{"compound": "Co1 Mo1 Ni2", "space_group": "I4/mmm", "method": "DFT-r2SCAN", "cell volume per atom [Å³ per atom]": 11.4}
{"compound": "F3 In1 V1", "space_group": "C2/m", "method": "DFT-r2SCAN", "cell volume per atom [Å³ per atom]": 18.1}
{"compound": "Ca8Ga2Si", "space_group": "C2/m", "method": "DFT-PBEsol", "cell volume per atom [Å³ per atom]": 29.2}
{"compound": "Ag2 Rh1 Sr4", "space_group": "C2/m", "method": "MACE-MPA-0 (machine-learned potential)", "cell volume per atom [Å³ per atom]": 34.3}
{"compound": "TaNiTe2", "space_group": "Pmna", "method": "rVV10", "cell volume per atom [Å³ per atom]": 23.5}
{"compound": "Ag2 Cu2 Ir2 Ni1", "space_group": "Cm", "method": "MACE-MPA-0 (machine-learned potential)", "cell volume per atom [Å³ per atom]": 14.2}
{"compound": "Ni5O8", "space_group": "C2/m", "method": "DFT-r2SCAN", "remark": "not the ground state", "cell volume per atom [Å³ per atom]": 9.3}
{"compound": "Mg1 Pd2 Zr1", "space_group": "Fm3̄m", "method": "mBEEF", "cell volume per atom [Å³ per atom]": 17.1}
{"compound": "Ga1 Ni7 P2", "space_group": "I4/mmm", "method": "DFT-PBEsol", "cell volume per atom [Å³ per atom]": 11.3}
{"compound": "O3 Si1 Zn1", "space_group": "Pnc2", "method": "DFT-PBEsol", "cell volume per atom [Å³ per atom]": 8.7, "lab value": "O3 Si1 Zn1 (C2/c): volume = 11.05 Å³/atom (diffraction)"}
{"compound": "Al2 C6 Mo2 Nb1 Ta3", "space_group": "Pm", "method": "DFT-PBEsol", "cell volume per atom [Å³ per atom]": 11.5}
{"compound": "As1 Ca6 Cu6 P3 Sb2", "space_group": "P6̄", "method": "DFT-r2SCAN", "cell volume per atom [Å³ per atom]": 19.1}
{"compound": "Cu2 Ge1 S2 Se1 Te1 Zn1", "space_group": "P1", "method": "DFT-r2SCAN", "cell volume per atom [Å³ per atom]": 21.3}
{"compound": "Ba3SrO3", "space_group": "R3m", "method": "DFT-PBEsol", "cell volume per atom [Å³ per atom]": 29.4}
{"compound": "O2 Pu2 S1", "space_group": "P3̄m1", "method": "PET-OMat-S+D3(BJ) (machine-learned potential)", "cell volume per atom [Å³ per atom]": 16.3, "lab value": "volume = 18.13 Å³/atom (diffraction)"}
{"compound": "YNbSi", "space_group": "P4/nmm", "method": "MACE-MPA-0 (machine-learned potential)", "cell volume per atom [Å³ per atom]": 21.0}
{"compound": "Ba2 H3 In3 Sn3 Sr1", "space_group": "R3", "method": "PET-OMAD-S (machine-learned potential)", "cell volume per atom [Å³ per atom]": 25.0}
{"compound": "Al2 As3 In1", "space_group": "Cmc2₁", "method": "DFT-r2SCAN", "cell volume per atom [Å³ per atom]": 24.5}
{"compound": "Cs2PtF6", "space_group": "P-3m1", "method": "DFT-PBEsol", "cell volume per atom [Å³ per atom]": 18.4}
{"compound": "Al3 Ni2 Ru3 Ti2", "space_group": "C2/m", "method": "MACE-MPA-0 (machine-learned potential)", "cell volume per atom [Å³ per atom]": 13.5}
{"compound": "SrMgZn2Si2", "space_group": "P-3m1", "method": "MACE-MPA-0 (machine-learned potential)", "cell volume per atom [Å³ per atom]": 20.0}
{"compound": "Ag3 O8 P2 Sc1", "space_group": "C2/m", "method": "DFT-r2SCAN", "cell volume per atom [Å³ per atom]": 12.6}
{"compound": "NiCu2Sn4", "space_group": "C2/m", "method": "DFT-PBEsol", "cell volume per atom [Å³ per atom]": 18.6}
{"compound": "As2 Ba1 Hf1", "space_group": "C2/m", "method": "PET-OMat-S (machine-learned potential)", "cell volume per atom [Å³ per atom]": 27.0}